Formula  Symmetry  Case  Method  Remark  Result  experimental value
CoB  Pnma  -  GGA-PBEsol  -  distance from B to its farthest first-shell neighbor 2.127 Å  -
VTa$_{2}$N$_{3}$  P-6, hexagonal  -  MACE-MPA-0 (machine-learned potential)  -  lowest optical phonon frequency at Γ (imaginary shown as negative) 67.83 cm-1  -
Si$_{3}$C  R3m, rhombohedral  -  GGA-PBE  -  volume per atom 14.9 A^3/atom  -
Fe$_{4}$MnV  P-6m2, hexagonal  -  MACE-MPA-0 (machine-learned potential)  -  bulk modulus B$_{0}$ 122 GPa  -
CdTi$_{2}$P$_{2}$  P4mm, tetragonal  at 10 GPa  PET-MAD-S 1.6 (machine-learned potential)  -  volume per atom 18.3 A^3/atom  -
MoWS$_{4}$  Pmma, orthorhombic  -  r2SCAN+rVV10  -  theoretical bandgap energy 0.97 eV  MoWS4 (alloy, P63/mmc): band gap 1.4 eV (photoluminescence at ambient conditions)
MoSeTe  Pmn2$_{1}$, orthorhombic  -  PET-MAD-S 1.6 (machine-learned potential)  -  Voigt–Reuss–Hill shear modulus 69.19 GPa; VRH Young's modulus 167.0 GPa; Poisson's ratio (Voigt–Reuss–Hill average) 0.207; polycrystalline P-wave velocity 4.930 km s⁻¹; shear sound speed (polycrystalline) 2.997 km s⁻¹; Debye temperature derived from elastic moduli 353.2 K  -
Al$_{2}$NP  Ima2, orthorhombic  -  r²SCAN  -  crystal density 2.741 g/cm^3; mean nearest-neighbour distance 2.034 Å; lattice parameter along the a axis 6.931 Å; unit-cell edge length b 6.996 Å; lattice constant c 9.888 Å  -
LuCaB$_{6}$C$_{6}$  R3m, rhombohedral  -  PET-OMat-S (machine-learned potential)  doubtful: it relaxed to a cell whose proportions differ from the given one's by over 8%  elastic stiffness constant C$_{44}$ 45.92 GPa  -
BiSbTe$_{3}$  -  two-dimensional structure, +4.5% biaxial strain in its plane  r²SCAN  doubtful  electron affinity 5.05 eV  -
SnSTe  -  two-dimensional structure  CHGNet 0.3.0 (machine-learned potential)  -  mean in-plane stiffness (2D Young's modulus) 6.04 N/m  -
ZnMg$_{3}$O$_{4}$  P4/mmm, tetragonal  -  HSE06+D3(BJ)  -  theoretical direct gap E$_{g}$,dir 5.312 eV  -
SnSiO$_{4}$  C2, monoclinic  +1.6% uniaxial strain along [010]  GGA-PBEsol  -  lattice parameter along the a axis 5.230 Å; unit-cell edge length b 9.460 Å; lattice constant c 8.839 Å; crystal density 3.202 g/cm^3; mean nearest-neighbour distance 1.700 Å; smallest first-neighbour distance of tin 1.917 Å  -
Ag2CuAl  Pmm2  -  GGA-PBEsol  -  mean density of states in a window of roughly ±0.2 eV centred on E$_{F}$ 0.315 states/eV per atom  -
zinc-blende GaAs  -  -  CHGNet 0.3.0 (machine-learned potential)  -  Voigt–Reuss–Hill shear modulus 8.30 GPa; VRH Young's modulus 19.93 GPa; elastic stiffness constant C$_{11}$ 21.24 GPa; elastic stiffness constant C$_{12}$ 6.04 GPa; elastic stiffness constant C$_{44}$ 8.80 GPa; Poisson's ratio (Voigt–Reuss–Hill average) 0.201  shear modulus 46.6 GPa, Young's modulus 117 GPa, C11 118.8 GPa (zinc blende), C12 53.2 GPa, C44 59.4 GPa (at room temperature, on a single crystal), Poisson's ratio 0.24
Ta2Ru2Ni3Si8  R3m  -  LDA  -  mean density of states in a window of roughly ±0.4 eV centred on E$_{F}$ 0.465 states/eV per atom  -
Mn$_{2}$Sr$_{3}$SbO$_{8}$  Pmm2, orthorhombic  -  r²SCAN  -  theoretical band gap on the k-point mesh, which may exceed the true gap (0 if below 0.1 eV) 0.00 eV  -
NiRuSi$_{2}$  P4/mmm, tetragonal  -  r²SCAN  -  lowest optical phonon frequency at Γ (imaginary shown as negative) 123.5 cm-1  -
SiGe$_{2}$  P3m1, trigonal  -  PET-OMAD-S (machine-learned potential)  -  formation energy 0.01 eV atom⁻¹  -
CrTiCSi  R3m, rhombohedral  -3% uniaxial strain along [0001]  LDA  -  mean density of states in a window of roughly ±0.2 eV centred on E$_{F}$ 0.849 states/eV per atom; Fermi-surface average of v$_{F}$ 2.275 10⁵ m/s  -
Ni$_{2}$Pt$_{2}$GeSi$_{3}$  P4mm, tetragonal  +2% biaxial strain in the (001) plane, other dimensions held  LDA  -  theoretical bandgap energy 0.00 eV  -
GaAgSeTe  Cc, monoclinic  -  GGA-PBE  -  m$_{e}$* 0.05 m0  -
Mn$_{2}$SSe  P3m1, trigonal  -  PW91  not the ground state  volume per atom 24.1 A^3/atom  -
L10 ZnPd  P4/mmm, tetragonal  -1.6% uniaxial strain along [001]  GGA-PBE  -  volume per atom 14.4 A^3/atom  unstrained ZnPd (P4/mmm): volume 14.06 Å³/atom (diffraction)
Ga$_{2}$EuGe$_{4}$  Cmcm, orthorhombic  -  PBE+U  -  formation energy -0.23 eV atom⁻¹  -
WN  P6$_{3}$mc, hexagonal  -  GGA-PBE  -  formation energy -0.07 eV atom⁻¹  WN (phase not stated): formation enthalpy -24 kJ/mol, or -0.124 eV/atom
4H-ZnS  P6$_{3}$mc, hexagonal  started as P63mc  GGA-PBE  -  theoretical bandgap energy 2.27 eV  band gap 3.85 eV (4H)
Sc2In3AlN6  Amm2  -  r²SCAN  -  m$_{e}$* 0.20 m0  -
CrMgK$_{2}$F$_{6}$  I4/mmm, tetragonal  at 5 GPa  B3LYP  -  net magnetic moment μ 0.40 Bohr magnetons per atom  -
RuSn2  I4/mcm  at 5 GPa  r²SCAN  -  volume per atom 19.0 A^3/atom  RuSn2 (I4/mcm) at ambient pressure: volume 19.37 Å³/atom (diffraction)
MnP-type FeP  -  +3% biaxial strain in the (010) plane  WC  -  theoretical bandgap energy 0.00 eV  -
PdAu  R-3m  +1.2% uniaxial strain along [1-100]  GGA-PBEsol  -  Fermi-surface average of v$_{F}$ 4.994 10⁵ m/s; E$_{strain}$ 0.803 meV/atom; uniaxial tensile stress (negative in compression) 1.392 GPa  -